DFT results

Fe₂La₂Si₂C (C2/m)
functional: r2SCAN+rVV10
calculated band gap: 0.00 eV

In₂Zn₂CdO₆ (R3m), (11-20) biaxial strain, ε = +3%
functional: HSE06 hybrid DFT
calculated band gap: 1.84 eV

cubic calcium fluoride
functional: TPSS
calculated band gap: 7.88 eV
measured: band gap 12.1 eV

AgPd (Fddd)
functional: r2SCAN meta-GGA
calculated band gap: 0.00 eV

InN (F-43m)
functional: HSE06 hybrid DFT
calculated band gap: 0.54 eV
measured: band gap 0.61 eV (zincblende, direct)

Cu₈Se₃O (F-43m)
functional: r2SCAN+D4
calculated band gap: 1.49 eV

ordered MgSn₀.₅Si₀.₅N₂ (I-42m)
functional: r2SCAN meta-GGA
calculated band gap: 1.82 eV

ordered Rb₀.₅Cs₀.₅ScTe₂ (P-6m2)
functional: HSE06 hybrid DFT
calculated band gap: 1.66 eV

Hf₃La (P-6m2)
functional: HSEsol
calculated band gap: 0.00 eV

BaCaPtO3 (C2/m), on the lattice of BaSrPtO3
functional: HSE06 hybrid DFT
calculated band gap: 2.27 eV

HgSe (C2/m)
functional: HSE06 hybrid DFT
remark: doubtful
calculated band gap: 0.44 eV
measured: HgSe (F-43m): band gap 0.0 eV (zero-gap material)

ordered Zn₀.₅Hg₀.₅Te (P3m1), (11-20) plane strained biaxially by +3%, remaining dimensions unchanged
functional: M08-SO
calculated band gap: 1.83 eV

tin selenide (P3m1), (0001) plane strained biaxially by +2.4%, remaining dimensions unchanged
functional: HSE06 hybrid DFT
calculated band gap: 0.57 eV
measured: unstrained SnSe (orthorhombic layered, Pnma): band gap 0.98 eV (80 K, optical absorption)

B3N2P (I-4m2), at 3 GPa
functional: r2SCAN meta-GGA
calculated band gap: 1.60 eV

CuCo₂Ti₃ (P4/mmm)
functional: rVV10
calculated band gap: 0.00 eV

TiGeS₂Se₂ (C2/m), at the lattice parameters of SiGeS₂Se₂
functional: HSE06 hybrid DFT
calculated band gap: 0.00 eV

TiO3 (P63/mmc)
functional: r2SCAN meta-GGA
calculated band gap: 0.00 eV

Y2LuF3Br6 (C2/m)
functional: r2SCAN+D3(BJ)
calculated band gap: 4.08 eV

alpha-tantalum hemicarbide
functional: HSEsol
calculated band gap: 0.00 eV
measured: band gap 0 eV (a metal, no gap)

NbTaMoC₃ (P4mm)
functional: DFT (PBEsol)
calculated band gap: 0.00 eV

In₅P₂AsBi₂ (R3m), at the lattice parameters of In₅P₂AsSb₂
functional: HSE06 hybrid DFT
calculated band gap: 0.00 eV

In₄NPAs₂ (Amm2)
functional: r2SCAN meta-GGA
calculated band gap: 0.00 eV

LiMgN (F-43m)
functional: HSE06 hybrid DFT
calculated band gap: 3.55 eV
measured: LiMgN (alloy, Fm-3m): band gap 3.3 eV

AlSc₂N₃ (Immm), P = 10 GPa
functional: PBEsol0
calculated band gap: 2.03 eV

Bi₂InSc₆S₃ (C2/m)
functional: HSE06 hybrid DFT
calculated band gap: 0.00 eV

InCuCa₂ (P4/mmm), at the lattice parameters of Ca₂AgIn
functional: HSE06 hybrid DFT
calculated band gap: 0.00 eV

Nb₂Pd₃O₈ (P-1), at the lattice parameters of Cu₃Nb₂O₈
functional: DFT (PBEsol)
calculated band gap: 0.00 eV

Ba2IrZnO6 (Fm-3m)
functional: DFT (PBEsol)
remark: not the ground state
calculated band gap: 0.00 eV

tetragonal yttrium niobate (I4₁/a), (001) biaxial strain, ε = +1.6%
functional: BLYP
calculated band gap: 3.81 eV
measured: unstrained YNbO4 (monoclinic fergusonite, C2/c): band gap 4.55 eV (powder, UV-vis diffuse reflectance)

Al₂InAs₃ (I-4m2)
functional: DFT (PBEsol)
calculated band gap: 0.99 eV

PbTlTeI (R3m)
functional: HSE06 hybrid DFT
calculated band gap: 1.53 eV

γ-CsPbI3 (Pnma), +0.5% biaxial strain in the (001) plane
functional: DD-RSH-CAM
calculated band gap: 3.81 eV